- NbWO5 (space group C2/c): HSEsol largest atomic magnetic moment 0.39 Bohr magnetons, magnetisation μ0M 0.14 T
- Mn16O31Se (space group Fmm2): r2SCAN+U (remark: the magnetic order is undecided) largest atomic magnetic moment 2.77 Bohr magnetons, magnetisation μ0M 0.91 T, magnitude of the spin polarisation of the Fermi-level density of states 100 %, FM stabilisation energy against the most favourable competing order -7 meV per magnetic atom
- double perovskite Ba2MnWO6: r2SCAN+U largest atomic magnetic moment 4.24 Bohr magnetons, magnetisation μ0M 0.00 T, FM stabilisation energy against the most favourable competing order -8 meV per magnetic atom [observed: ordered moment 4.5 μB (cubic double perovskite, for Mn, 2 K, neutron powder diffraction)]
- La2GdO3 (space group P-3m1): r2SCAN+rVV10 largest atomic magnetic moment 6.89 Bohr magnetons, magnetisation μ0M 0.00 T, magnitude of the spin polarisation of the Fermi-level density of states 0.00 %, FM stabilisation energy against the most favourable competing order -12 meV per magnetic atom
- Ba2Ir3O8 (space group C2/m): DFT-r2SCAN largest atomic magnetic moment 0.29 Bohr magnetons, magnetisation μ0M 0.00 T
- CrV2O5 (space group Cc): r2SCAN+U largest atomic magnetic moment 2.43 Bohr magnetons, magnetisation μ0M 0.86 T, FM stabilisation energy against the most favourable competing order 5 meV per magnetic atom
- Ti4VGe3 (space group I4/mcm): DFT-r2SCAN largest atomic magnetic moment 0.90 Bohr magnetons, magnetisation μ0M 0.00 T, magnitude of the spin polarisation of the Fermi-level density of states 0.00 %, FM stabilisation energy against the most favourable competing order -27 meV per magnetic atom
- YNbGe (space group P4/nmm): DFT-r2SCAN largest atomic magnetic moment 0.23 Bohr magnetons, magnetisation μ0M 0.13 T, magnitude of the spin polarisation of the Fermi-level density of states 42 %, FM stabilisation energy against the most favourable competing order 7 meV per magnetic atom